With MS-B86bl, we obtain for SrMg₂Ag₄ (space group I4/mmm) a density of states within about 0.4 eV of the Fermi level of 0.361 states/eV per atom.
With r2SCAN meta-GGA, we obtain for the (112̄0) face of IrRh₂Ni₂Al₅ (space group R3m) (d_slab = 8.3 Å) a density of states within about 0.2 eV of the Fermi level of 0.423 states/eV per atom.
With TASK, we obtain for AsSe₂ (space group C2) a theoretical band gap of 1.8 eV.
Calculations on the (100) face of MgInAl (space group P4/nmm) (d_slab = 7.7 Å) with DFT (PBEsol) yield a surface energy of 0.7 J/m².
Calculations on a V_Al⁰ center (next to 3 Al, 4 Pt and 3 Ru) in Ru₃Pt₄NiAl₄ (space group Cm) (36 atoms/cell) with r2SCAN meta-GGA yield a mean outward shift of the defect site's first shell of neighbours of -0.124 Å and a largest shift of a host atom of 0.574 Å.
With vdW-DF3-opt1, we obtain for a neutral Sn vacancy (site 2 of 8) in Sn8Si7C (space group P1) (32-atom cell) a density of states within about 0.4 eV of the Fermi level of 0.255 states/eV per atom.
Calculations on the (010) face of Mg₃Ga₂Al (space group Ibam) (d_slab = 21.3 Å) with PET-OMat-S (machine-learned potential) yield a surface energy of 0.6 J/m².
With r2SCAN meta-GGA, we obtain for the (0001) face of Ti₄Ir₃ (space group P6₃/m) (d_slab = 11.0 Å) a mean distance to the nearest neighbour of 2.516 Å, a distance between the film's outermost nuclei of 9.036 Å and a shortest distance between two atoms of 2.484 Å.
Calculations on a neutral Zn vacancy in LaSc2Zn (space group P4/mmm) (32-atom cell, from the pure elements) with MACE-MPA-0 (machine-learned potential) yield a formation energy of 1.5 eV.
With MS-PBEl, we obtain for TiCo2NiSi5 (space group P3m1) a density of states within about 0.4 eV of the Fermi level of 0.397 states/eV per atom.
With r2SCAN meta-GGA, we obtain for the (100) face of GaB₂As₂Sb (space group Imm2) (d_slab = 7.1 Å) a theoretical band gap of 0.4 eV.
With r2SCAN meta-GGA, we obtain for the (100) face of Rh₅Pt₂ (space group I4/mmm) (d_slab = 4.0 Å) a mean distance to the nearest neighbour of 2.550 Å, a distance between the film's outermost nuclei of 2.772 Å and a shortest distance between two atoms of 2.394 Å.
Calculations on the (010) surface of ZrTaC2 (space group Pmmn) (4.6 Å film) with DFT (PBEsol) yield a surface energy of 2.0 J/m².
Calculations on a slab model of the (001) surface of DySe (dysprosium monoselenide) (ca. 12 Å thick) with r2SCAN meta-GGA (remark: doubtful: the cells may be in different spin or electronic states, so their differences needn't come from the stated change) yield a net magnetic moment of 2.3 μB per atom.
Calculations on B2 VRu (space group Pm3̄m) with HSE12s yield a density of states within about 0.4 eV of the Fermi level of 1.122 states/eV per atom.
Calculations on V₄Pd₄Ag₃Au (space group C2) with DFT (PBEsol) (remark: doubtful) yield a formation energy of 0.0 eV per atom.
Calculations on a (010) film of RbCo3O6 (about 13 Å thick (on the ordered crystal's own axes), with Rh for the outermost Co) with DFT (PBEsol) yield a mean distance to the nearest neighbour of 1.954 Å, a height between the outermost atoms of 11.25 Å and a distance from a replaced site to the nearest atom of the rest of the film of 1.893 Å.
With DFT (PBEsol), we obtain for YPt₂Cu (space group I4/mmm) a bulk modulus of 160 GPa.
Calculations on La₈P₄SeS₂ (space group C2/m) with HSEsol yield a density of states within about 0.4 eV of the Fermi level of 0.430 states/eV per atom and an energy of mixing from La8P4S3 and La8P4Se3 in the C2/m structure of -0.413 meV/atom.
Calculations on a Li_V center in scheelite-type scandium vanadate (1/10 substitution) with r²SCANh yield a theoretical widest gap near the Fermi level of 2.567 eV, a theoretical gap between filled and empty levels of 2.567 eV, a net spin moment of the cell of 4 μB and a largest spin moment on one atom of 0.787 μB. In experiments on undoped ScVO4 (I41/amd), the optical gap is 3.49 eV (77 K, lowest band of the luminescence excitation spectrum).
With DFT (PBEsol), we obtain for the (010) face of MgCN₂ (magnesium cyanamide) (space group Pnma) (d_slab = 6.5 Å) an electron affinity of 1.9 eV.
With DFT (PBEsol), we obtain for Ga4Ta3NbO16 (space group C2) an energy of mixing from GaTaO4 and GaNbO4 in the P2/c structure of -0.148 meV/atom.
With r2SCAN meta-GGA, we obtain for a Cu_Mo⁰ center in Ti₄MoCu₃ (space group P4/mmm) (32 atoms/cell) a density of states within about 0.4 eV of the Fermi level of 0.881 states/eV per atom, a spin polarisation near the Fermi level of 5.43 %, a net spin moment of the cell of 9.072 μB and a largest spin moment on one atom of 0.748 μB.
With DFT (PBEsol), we obtain for the (100) surface of Sc2Ti2Sn2O (space group I4/mmm) (8.2 Å film) a density of states within about 0.2 eV of the Fermi level of 1.192 states/eV per atom.
Calculations on a V_La⁰ center in LaAuGa₂ (space group R3̄m) (32-site supercell, all Δμ = 0 relative to the elemental phases) with DFT (PBEsol) yield a formation energy of 3.6 eV.
Calculations on TiAl2 (space group I41/amd) with HLE17 yield a density of states within about 0.4 eV of the Fermi level of 0.485 states/eV per atom.
Calculations on InSn₃Bi (space group P2₁/m) with DFT (PBEsol) yield a bulk modulus of 46 GPa.
Calculations on a P_O center in CaCuO₂ (space group P4/mmm) (1/16 substitution) with r²SCAN+D3(BJ) yield a substitution energy of 6.1 eV.
With DFT-LDA, we obtain for the (112̄0) face of AuCoS₂ (space group P6₃/mmc) (d_slab = 8.3 Å) (remark: doubtful: it includes the strain energy of another functional's geometry) a surface energy of 1.2 J/m².
Calculations on Zr₃S₂Te₂Se₂ (space group P1) with r²SCAN+D3(BJ) yield a volume of 27 Å³ per atom.
With r2SCAN meta-GGA, we obtain for CsTl₂NbTe₄ (space group I4̄2m) a volume of 41 Å³ per atom.
Calculations on Sc3As2S (space group Immm) with DFT-LDA yield a density of states within about 0.2 eV of the Fermi level of 0.311 states/eV per atom.